the Hubbard-I limit (on PBEsol, with multiplets scaled to measurement) gives NaO2Yb (#166) a valence-band-to-4f charge-transfer energy of 4.1 eV and a lanthanide valence in the Hubbard-I approximation of 3.

the Hubbard-I limit (on PBEsol, with multiplets scaled to measurement) predicts that Li2EuNbO2N2 (Fmm2) has a valence-band-to-4f charge-transfer energy of 2.3 eV and a lanthanide valence in the Hubbard-I approximation of 3.